DFT results

[r²SCAN+U+rVV10] K3Co5O10 in C2221, (001) surface: surface energy = 0.79 J/m²
[DFT (r2SCAN)] Al8C3N4 in R-3m, spin-unpolarized: density = 3.11 g/cm³, cohesive energy = 5.63 eV/atom
[DFT (r2SCAN)] Zn4Al6S13 in I-43m: formation energy = -1.05 eV per atom
[derived from HSE06, and from the study of self-trapping (r²SCAN, with the carrier's self-interaction removed), with any spin-orbit correction] K2CdH4 in Pnma: calculated band gap, with any spin-orbit shift, less the depth of the self-trapped hole's level = 1.08 eV
[DFT-PBEsol] Lu3Au3Sb4 in I-43d, hydrogen interstitial (H_i): binding energy of one added H atom = -1.15 eV, volume that one added H atom takes up = 6.1 Å³, change of the cell's net moment with one H atom added = 0.00 μB
[r²SCAN+U] Li4ScCr3Si4O16 in P2: shear modulus = 110 GPa, Young's modulus = 274 GPa
[DFT (r2SCAN)] fluorite-type MnF2: magnetic moment = 0.00 μB per atom
[hybrid DFT (HSE06)] LuScO3 in Ibca: calculated least direct gap = 5.67 eV
[r²SCAN+rVV10] Ta3SbSe6 in P6_322: formation energy = -0.75 eV per atom
[PBE0] CaBiMgO2(AsO4) in Pnma: formation energy = -2.07 eV per atom
[DFT (r2SCAN)] ScHf2TaC4 in R-3m: formation energy = -0.90 eV per atom
[DFT (r2SCAN)] Mn3V3O8 in P-1: largest atomic moment = 3.90 μB, magnetisation = 0.31 T, lead of parallel spins over the best other order = -36.5 meV per magnetic atom
[r²SCAN+rVV10] CsLiCdTe2 in Cccm: magnetic moment = 0.00 μB per atom
[RPBE] Ba21OSe6S8F12 in P-31m, (2-1-14) surface: adsorption energy of H2O by RPBE = -0.50 eV
[hybrid DFT (HSE06)] LaWN3 in R3c: volume = 12.8 Å³ per atom
[DFT (r2SCAN)] chalcopyrite AgInTe2: bulk modulus = 42 GPa; vs observed: bulk modulus 34.01 GPa (powder)
[DFT (r2SCAN)] Zn3Ti2GeN6 in Cm: volume = 11.8 Å³ per atom
[DFT (r2SCAN)] Li4Ba2CaSi2N6 in C2/m: density = 4.13 g/cm³, energy above competing phases = 57 meV/atom, cohesive energy = 4.37 eV/atom
[hybrid DFT (HSE06)] Ni3In2Si3O12 in Pnma: calculated band gap = 4.60 eV
[hybrid DFT (HSE06)] RbCdBrCl2 in P4/mbm: calculated band gap = 3.17 eV
[DD-r²SCANH with spin-orbit coupling] MgZn3O4 in P-43m: calculated band gap = 4.17 eV; vs observed: Mg0.25Zn0.75O (alloy, wurtzite, P63mc): band gap 3.8 eV (film, 300 K, optical absorption)
[DFT (r2SCAN)] WS3 in Im-3: calculated band gap = 0.00 eV
[DFT (r2SCAN)] Hf10Ge9TeO40 in C2: calculated band gap = 3.02 eV
[DFT-PBEsol] AcInTe in P4/nmm: bulk modulus = 47 GPa
[DFT (r2SCAN)] Hg3PtAu2Ir2Te6 in Cmcm: magnetic moment = 0.00 μB per atom
[DFT (r2SCAN)] RbGd2H2S2(01-18) in R-3m: surface energy = 0.55 J/m²
[r²SCAN+rVV10] ordered Cs0.125K0.875Si in P23: volume = 31.6 Å³ per atom
[DFT (r2SCAN)] HfPt4 in I4/m: magnetic moment = 0.00 μB per atom
[DFT (r2SCAN)] CaNi5 in Cmcm: shear modulus = 47 GPa, Young's modulus = 124 GPa
[DFT (r2SCAN)] Ba4Bi3ReO12 in R3c: formation energy = -2.13 eV per atom
[r²SCAN, against HSE06's band edges] Li2ZnGeS4 in Pmn21, P on S's site: defect's donor level, below the conduction-band bottom = 2.05 eV, dopant acceptor level above the valence-band top = 2.03 eV, defect's deepest level, from the nearer band edge = 1.39 eV
[DFT (r2SCAN)] Na7GdBe8GaO4(AsO4)7(12-1) in C2 (remark: perhaps lowered by a distortion): surface energy = 1.11 J/m²